First-principles data

Formula	Space group	Case	Functional	Remark	Calculated VBM–CBM gap [eV]	observed
Ga$_2$ZrSe$_4$	No. 160	-	hybrid DFT (HSE06)	-	0.00	-
BaHgS$_2$	No. 26	-	hybrid DFT (HSE06)	-	2.10	-
OsIn$_2$Ga	No. 136	-	evGW0	-	0.82	-
Sb2Te3	Pmma	-	r²SCAN+rVV10	-	0.00	Sb2Te3 (R-3m): band gap 0.28 eV
Ca$_6$Ga$_2$As$_2$Se$_5$	No. 166	start: r²SCAN	GW (G0W0@r²SCAN)	-	1.32	-
Li$_5$Ru$_4$O$_{12}$	No. 10	-	hybrid DFT (HSE06)	-	1.72	-
Na$_2$B$_5$C$_2$N$_3$	No. 15	-	hybrid DFT (HSE06)	-	2.00	-
Cu$_2$MoTe$_4$	No. 121	-	r²SCAN+rVV10	-	0.49	-
TaNbW2	Fm-3m	-	DFT (r2SCAN)	-	0.00	-
(SF$_6$)(F$_2$)	No. 15	-	DD-r²SCANH	-	12.14	-
Ba$_3$In$_4$O$_9$	No. 155	-	an optimally tuned hybrid with spin-orbit coupling	-	3.63	-
Mg3CdTe3S	R3m	-	HSE06+D3	-	2.61	-
TlGeCl$_3$	No. 7	-	r²SCAN+rVV10	-	3.21	-
LaTa$_3$W$_3$MoSe$_{14}$	No. 174	-	hybrid DFT (HSE06)	-	1.41	-
Ba$_4$WO$_7$	No. 15	-	hybrid DFT (HSE06)	-	3.91	-
HgSe	No. 15	-	r²SCAN+rVV10	-	0.69	HgSe (F-43m): band gap 0.0 eV (zero-gap material)
Ga$_{12}$O$_{17}$	No. 194	-	hybrid DFT (HSE06)	-	3.93	-
NaGdTiO$_4$	No. 57	-	DFT (r2SCAN)	-	3.00	-
Ba$_2$Ca$_2$SnTe$_5$	No. 5	-	hybrid DFT (HSE06)	-	2.16	-
Sr6YAl(BO3)6	R-3	-	DD-r²SCANH with spin-orbit coupling	-	8.70	-
PrIrSi	P4/nmm	-	DFT (r2SCAN)	4f levels left out	0.12	-
Na$_2$TeO$_3$	No. 14	-	hybrid DFT (HSE06)	-	4.33	-
CsLaF$_4$	No. 62	-	hybrid DFT (HSE06)	-	8.81	-
CaB2O2(OH)4	C2/c	-	DD-r²SCANH	-	9.92	-